DFT results

Q: What does GGA-PBEsol give for tantalum diantimonide (TaSb2) in P4/nmm?
A: The mean atomic volume is 22.2 Å³ per atom.

Task: estimate the GGA-PBEsol result for RhAl4 in R-3m.
Answer: mean atomic volume 15.3 Å³ per atom

Q: What does HSE give for EuCa3Zn2 in P4mm?
A: The mean atomic volume is 32.2 Å³ per atom.

Task: estimate the r²SCAN result for FrPtH in Cmcm.
Answer: mean atomic volume 27.3 Å³ per atom

Q: What does MS0 give for CaYPt2 in P4/mmm (+1.5% uniaxial strain along [001])?
A: The mean atomic volume is 21.3 Å³ per atom.

Q: What does GGA-PBEsol give for Ga7As4Sb3 in R3m?
A: The mean atomic volume is 25.2 Å³ per atom.

Task: estimate the HSE result for NiYSe in Amm2.
Answer: mean atomic volume 17.9 Å³ per atom

Q: What does GGA-PBEsol give for BaWS4 in I41/a?
A: The mean atomic volume is 27.5 Å³ per atom.

Q: What does mBEEF give for Sc2AsSe in P4/mmm?
A: The mean atomic volume is 20.7 Å³ per atom.

Q: What does r2SCAN+SOC give for In2AuSn2 in P3m1?
A: The mean atomic volume is 26.1 Å³ per atom.

Task: estimate the HSEsol result for YCo3B2 in P6/mmm (at 20 GPa).
Answer: mean atomic volume 9.6 Å³ per atom
In experiments on YCo3B2 (P6/mmm) at ambient pressure, the volume is 11.01 Å³/atom (diffraction).

Task: estimate the HSE result for AgAuZnSiTe4 in I-4.
Answer: mean atomic volume 29.8 Å³ per atom

Q: What does r2SCAN-L give for Ti2FeIr2PdAl2 in P-4m2?
A: The mean atomic volume is 14.1 Å³ per atom.

Task: estimate the PET-OMAD-S (machine-learned potential) result for B4NP2As in Pmm2.
Answer: mean atomic volume 10.5 Å³ per atom

Task: estimate the r²SCAN result for Ba3MgN in Pm-3m.
Answer: mean atomic volume 36.6 Å³ per atom

Task: estimate the GGA-PBEsol result for Ba2Cu in C2/m.
Answer: mean atomic volume 37.0 Å³ per atom

Task: estimate the PET-OMat-S (machine-learned potential) result for Nb3Se2 in R-3m.
Answer: mean atomic volume 19.0 Å³ per atom

Q: What does GGA-PBEsol give for Ti3GaC in Pm-3m?
A: The mean atomic volume is 14.0 Å³ per atom.

Task: estimate the EAM (force field) result for ZrNi2Cu in I-4m2.
Answer: mean atomic volume 13.1 Å³ per atom

Q: What does SevenNet-0 (machine-learned potential) give for thortveitite-type cobalt pyroarsenate (at 15 GPa)?
A: The mean atomic volume is 10.8 Å³ per atom.
In the lab, Co2As2O7 (P-1) at ambient pressure shows a volume of 11.81 Å³/atom (295 K, diffraction).

Q: What does r2SCAN+rVV10 give for Mn4Pd4Ge in I4/mmm (remark: not the ground state)?
A: The mean atomic volume is 14.8 Å³ per atom.

Task: estimate the HSE06+D3 result for HfZr2SeS5 in Cm.
Answer: mean atomic volume 23.5 Å³ per atom

Task: estimate the HISS result for InAl3N2As2 in P3m1.
Answer: mean atomic volume 17.1 Å³ per atom

Task: estimate the BEEF-vdW result for Bi4As2Se3S in Cm.
Answer: mean atomic volume 29.5 Å³ per atom

Q: What does SevenNet-l3i5 (machine-learned potential) give for BaCaAu2Ag2 in P-3m1 (at 8 GPa)?
A: The mean atomic volume is 23.2 Å³ per atom.

Q: What does GFN1-xTB (tight binding) give for Sn2GeSi in Pmm2 (+0.75% biaxial strain in the (001) plane)?
A: The mean atomic volume is 27.8 Å³ per atom.

Q: What does PET-MAD-S 1.6 (machine-learned potential) give for scheelite strontium tungstate in I4_1/a (+1.6% uniaxial strain along [110])?
A: The mean atomic volume is 14.7 Å³ per atom.

Task: estimate the HSE result for Hg2SiSeS3 in P1.
Answer: mean atomic volume 24.4 Å³ per atom

Q: What does HSE give for Ga2S2Se in I4_1md?
A: The mean atomic volume is 25.3 Å³ per atom.

Task: estimate the LDA result for GeSi2 in I-4m2 (+2.4% uniaxial strain along [001]).
Answer: mean atomic volume 20.7 Å³ per atom

Q: What does HISS give for Zr4SnPN2 in P-6m2?
A: The mean atomic volume is 16.0 Å³ per atom.

Task: estimate the HSE result for strontium peroxide (SrO2) in Immm (-2% uniaxial strain along [100]).
Answer: mean atomic volume 15.2 Å³ per atom
As measured, unstrained SrO2 (I4/mmm) has a volume of 13.76 Å³/atom (diffraction).